Simulation summary

formula & symmetry & case & theory & remark & cell volume per atom [Å^3/atom] & lab value \\
\hline
BiRuFe$_{2}$O$_{6}$ & No. 146 & - & PET-OMat-S (machine-learned potential) & - & 12.0 & - \\
CdSnO$_{2}$ & No. 99 & at a pressure of 3 GPa & PBEsol+D3 & - & 15.0 & - \\
Zr$_{2}$GeSiO$_{8}$ & No. 82 & under biaxial strain of -1.5% in the (110) plane & PBE & - & 10.2 & - \\
InBPSb & No. 160 & at a pressure of 1.5 GPa & MACE-MPA-0 (machine-learned potential) & - & 21.8 & - \\
fluorite-type SnO2 & Fm-3m & - & MACE-MPA-0 (machine-learned potential) & - & 11.0 & SnO2 (P42/mnm): volume = 11.97 Å³/atom (diffraction) \\
TaSbO$_{5}$ & No. 107 & - & MACE-MPA-0 (machine-learned potential) & - & 19.0 & - \\
GaAlP2 & R3m & - & MACE-MPA-0 (machine-learned potential) & - & 20.8 & - \\
Ag3AsSe3 & R3c & -2% biaxial strain in the (0001) plane & PBE & - & 25.0 & unstrained Ag3AsSe3 (R3c): volume = 23.06 Å³/atom (diffraction) \\
2H-MoSe$_{2}$ & - & at a pressure of 1 GPa & GFN1-xTB (tight binding) & doubtful: it relaxed to a cell whose proportions differ from the given one's by over 8% & 19.9 & - \\
Ge3C5 & P-43m & - & LAK & - & 10.6 & - \\
β-Fe$_{2}$PO$_{5}$ & - & under biaxial strain of -2% in the (001) plane & MACE-MPA-0 (machine-learned potential) & - & 11.4 & unstrained Fe2PO5 (I41/amd): volume = 11.08 Å³/atom (293 K, diffraction) \\
InAgBr$_{2}$ & No. 160 & at a pressure of 4 GPa & PET-OMat-S (machine-learned potential) & - & 29.5 & - \\
Li$_{3}$PO$_{4}$ & No. 62 & under biaxial strain of -2% in the (001) plane & MACE-MPA-0 (machine-learned potential) & - & 10.1 & unstrained Li3PO4 (Pnma): volume = 9.89 Å³/atom (diffraction) \\
TaWMo$_{2}$Se$_{8}$ & No. 25 & under biaxial strain of -2.4% in the (010) plane & GFN1-xTB (tight binding) & - & 18.3 & - \\
CdI2-type MgI2 & P-3m1 & +0.8% biaxial strain in the (0001) plane & rVV10 & - & 35.0 & unstrained MgI2 (P-3m1): volume = 34.18 Å³/atom (150 K, diffraction) \\
TaNbN$_{2}$ & No. 25 & at a pressure of 15 GPa & PET-OMat-S (machine-learned potential) & - & 10.6 & - \\
AgHg & No. 198 & - & PET-OMAD-S (machine-learned potential) & - & 19.3 & - \\
Ba2LaRuO6 & R-3 & - & SevenNet-0 (machine-learned potential) & - & 16.1 & Ba2LaRuO6 (P-1): volume = 15.59 Å³/atom (diffraction) \\
Hg$_{4}$Sn$_{2}$S$_{5}$Te & No. 156 & at a pressure of 1 GPa & r2SCAN & - & 22.8 & - \\
3R-AgInO$_{2}$ & - & - & r2SCAN+rVV10 & - & 14.6 & volume = 14.63 Å³/atom (diffraction) \\
Mn$_{5}$SbFe$_{2}$O$_{12}$ & No. 8 & - & PBE+U & - & 10.9 & - \\
InB$_{4}$As$_{5}$ & No. 160 & - & r2SCAN & - & 16.7 & - \\
LiPtIn$_{2}$ & No. 225 & - & PBEsol & - & 17.2 & - \\
WMoO$_{2}$S$_{2}$ & No. 187 & at a pressure of 2 GPa & vdW-DF2 & - & 15.3 & - \\
LaOBiSe2 & P4/nmm & - & LDA & - & 23.8 & - \\
SnGeC6 & P-42m & - & PBE & - & 9.6 & - \\
Cd$_{5}$HgSe$_{2}$Te$_{4}$ & No. 156 & - & Stillinger-Weber (force field) & - & 31.7 & - \\
Ga$_{4}$AlN$_{5}$ & No. 166 & - & SevenNet-l3i5 (machine-learned potential) & - & 9.5 & - \\
InGaAlAs$_{3}$ & No. 44 & - & SCAN & - & 24.5 & - \\
BaPbZr$_{2}$O$_{6}$ & No. 8 & under biaxial strain of -0.75% in the (100) plane & PBEsol & - & 14.4 & - \\
GaAlN$_{2}$ & No. 156 & -0.5% axial strain in the [1$\bar{1}$00] direction & PBEsol & - & 10.9 & - \\
HfZrN$_{2}$F$_{2}$ & No. 115 & - & revPBE & - & 11.9 & - \\